DFT results

crystal & space group & case & theory & result & measured \\
\hline
tetragonal γ-AlLiO$_2$ & - & point defect Va$_{\mathrm{Al}}^{0}$, supercell of 32 atoms & PBE0@PBE & calculated widest gap near the Fermi level 4.075 eV; calculated gap between filled and empty levels 1.908 eV; net spin moment of the cell 3 μB; largest spin moment on one atom 0.371 μB & - \\
InAl4P3As2 & Cm & Se substituting for P (next to 4 Al), 1 in 9 & PBE & calculated widest gap near the Fermi level 1.213 eV; calculated gap between filled and empty levels 0.000 eV & - \\
4H-SiC & - & point defect N$_{\mathrm{C}}$ (site 1 of 2), 1 out of 16 & PBE & calculated widest gap near the Fermi level 1.757 eV; calculated gap between filled and empty levels 0.000 eV & undoped SiC (4H, P63mc): band gap = 3.26 eV (300 K) \\
CrKP$_2$S$_7$ & C2 & point defect As$_{\mathrm{S}}$ (site 4 of 4), 14.3% As substitution & PBEsol0 & calculated widest gap near the Fermi level 2.483 eV; calculated gap between filled and empty levels 2.483 eV; net spin moment of the cell 2 μB; largest spin moment on one atom 3.085 μB & - \\
InGaAsBi & R3m & point defect As$_{\mathrm{Bi}}^{0}$, supercell of 28 atoms & B3LYP & calculated widest gap near the Fermi level 0.794 eV; calculated gap between filled and empty levels 0.794 eV & - \\
TlScS$_2$ & P6$_3$/mmc & point defect Hg$_{\mathrm{Tl}}$, 1 out of 8 & AM05 & calculated widest gap near the Fermi level 0.761 eV; calculated gap between filled and empty levels 0.000 eV & undoped TlScS2 (P63/mmc): band gap = 1.51 eV (optical) \\
TiSnSSe3 & P3m1 & neutral Se-on-S antisite, 24-atom cell & PBE0 & calculated widest gap near the Fermi level 1.306 eV; calculated gap between filled and empty levels 1.306 eV & - \\
GaBP$_2$ & R3m & point defect P$_{\mathrm{B}}^{0}$, supercell of 28 atoms & r²SCAN & calculated widest gap near the Fermi level 0.596 eV; calculated gap between filled and empty levels 0.596 eV & - \\
Mo$_2$S$_3$Se & P3m1 & point defect Bi$_{\mathrm{Se}}$, 1 out of 4 & HSE06 & calculated widest gap near the Fermi level 0.779 eV; calculated gap between filled and empty levels 0.000 eV & Mo2S3Se (alloy, P63/mmc): optical gap = 1.79 eV (1 layer, photoluminescence) \\
B$_2$Al$_3$P$_4$As & R3m & point defect B$_{\mathrm{Al}}^{0}$ (site 3 of 3), supercell of 40 atoms & HSE03 & calculated widest gap near the Fermi level 0.759 eV; calculated gap between filled and empty levels 0.759 eV & - \\
As$_2$Te$_3$ & C2/m & point defect Va$_{\mathrm{Te}}^{0}$ (site 1 of 3), supercell of 30 atoms & r2SCAN+D3(BJ)-ATM & calculated widest gap near the Fermi level 0.211 eV & undoped As2Te3 (monoclinic, C2/m): band gap = 1.0 eV (0 K) \\
ZrHfBa$_2$O$_6$ & P4/mmm & - & HSE06@PBE & calculated widest gap near the Fermi level 5.125 eV; calculated gap between filled and empty levels 5.125 eV & - \\
Mg5ZnO6 & C2/m & neutral O vacancy (next to 5 Mg and 1 Zn), 24-atom cell & PBE & calculated widest gap near the Fermi level 2.501 eV; calculated gap between filled and empty levels 2.501 eV & - \\
MoSSe & P3m1 & - & PBE+D3(BJ) & calculated widest gap near the Fermi level 0.612 eV; calculated gap between filled and empty levels 0.612 eV & MoSSe (P3m1): band gap = 1.96 eV (film, 1 layer, 13 K, scanning tunnelling spectroscopy) \\
MoWSeTe$_3$ & P$\bar{3}$m1 & - & rev-vdW-DF2 & calculated widest gap near the Fermi level 0.326 eV; calculated gap between filled and empty levels 0.326 eV & - \\
Hf$_2$N$_2$ClBr & R3m & - & HSE06 & calculated widest gap near the Fermi level 3.024 eV; calculated gap between filled and empty levels 3.024 eV & - \\